Computed values

Crystal, System, experimental value, Method, "Relative permittivity εr (electronic contribution, averaged over directions)", Long-wavelength index of refraction (isotropic average), Double refraction (ne − no)
2H-SiC, initially wurtzite, "electronic permittivity 6.51 (in the basal plane, long-wavelength limit of Cauchy fit to measured indices), refractive index 2.6686 (2H, at 500 nm); SiC (phase not stated): size of the birefringence 0.043 (visible)", PBE+D3(BJ), 7.056, 2.656, 0.069